Mg3BN3 (P4/mmm)
functional: WC
volume: 11 Å³/atom
experiment: Mg3BN3 (P63/mmc): volume = 12.46 Å³/atom (diffraction)

Ba$_{2}$PtNi$_{3}$ (R-3m), +2% [0001] uniaxial strain
functional: PET-OMat-S (machine-learned potential)
volume: 20 Å³/atom

PdAuAg$_{2}$Sn$_{6}$ (P2), +0.8% [100] uniaxial strain
functional: DFT (r2SCAN)
volume: 23 Å³/atom

PtRhNiAl3 (Cmmm)
functional: DFT (r2SCAN)
volume: 13 Å³/atom

TiNbGa$_{2}$As$_{2}$ (P4mm)
functional: hybrid DFT (HSE06)
volume: 17 Å³/atom

Ga$_{6}$NP$_{4}$As (P3m1), at p = 5 GPa
functional: DFT (PBEsol)
volume: 18 Å³/atom

YbPd2Pt (P4/mmm)
functional: DFT (PBEsol)
volume: 16 Å³/atom

Pt$_{5}$Cu (Amm2)
functional: SevenNet-l3i5 (machine-learned potential)
volume: 15 Å³/atom

Sr$_{3}$Sc$_{2}$ZrO$_{9}$ (P-3m1)
functional: DFT (r2SCAN)
volume: 14 Å³/atom

Cs$_{4}$Ca$_{2}$Cl$_{4}$IBr$_{3}$ (Amm2), +0.5% [010] uniaxial strain
functional: DFT (r2SCAN)
volume: 39 Å³/atom

In5Ga2PSb6 (R3m)
functional: vdW-DF2
volume: 36 Å³/atom

Sc$_{2}$Al$_{3}$BN$_{6}$ (R3)
functional: DFT (r2SCAN)
volume: 11 Å³/atom